PET-MAD-S 1.6 (machine-learned potential) gives Pt2AgZn (space group No. 47) (-2% biaxial strain parallel to (100)) a lowest optical-branch frequency at the BZ center (negative for an imaginary mode) of 79.31 1/cm.

PET-OMat-S (machine-learned potential) predicts that ordered Ga0.5Al0.5N (space group No. 156) (ordered P3m1 structure with 17% unlike-atom pairs) has an E_form of -0.99 eV atom⁻¹.

DFT (PBEsol) gives Ni2RuCuAl2 (space group No. 115) (5 GPa) a theoretical band gap Eg of 0.00 eV.

hybrid DFT (HSE06) predicts that a two-dimensional structure of SnSc2Te4 has an IP of 5.23 eV.

Experimentally, HfGeTe4 (Cmc21) has a volume of 29.03 Å³/atom (290 K, diffraction). DFT (r2SCAN) gives HfGeTe4 (space group No. 36) a mean atomic volume of 31.0 Å³ per atom.

WC gives orthorhombic PVO4 (space group No. 63) (remark: not the ground state; doubtful: it includes the strain energy of another functional's geometry) an E_form of -2.26 eV atom⁻¹.

DFT (PBE) predicts that YV5Al7 (space group No. 44) has an E_form of -0.23 eV atom⁻¹.

Experimentally, SnO2 (rutile, P42/mnm) has a band gap of 3.8 eV (powder, UV-vis-NIR diffuse reflectance). PBE0@PBE gives SnO2 (tin(IV) oxide) (space group No. 5) a theoretical band gap Eg of 4.72 eV.

DFT (PBE) gives ZrFe4P2 (space group No. 136) a lattice parameter a of 6.869 Å and a c-axis length of 3.632 Å.

DFT (LDA) gives YLuAl2O6 (space group P-3m1) (remark: doubtful: it includes the strain energy of another functional's geometry) an E_form of -3.60 eV atom⁻¹.

DFT (PBE) gives Pr2Mn3C6 (space group No. 65) a mean atomic volume of 10.9 Å³ per atom.

DFT (r2SCAN) gives K2CaCo2F8 (space group No. 166) a highest spin moment of any atom of 2.700 Bohr magnetons.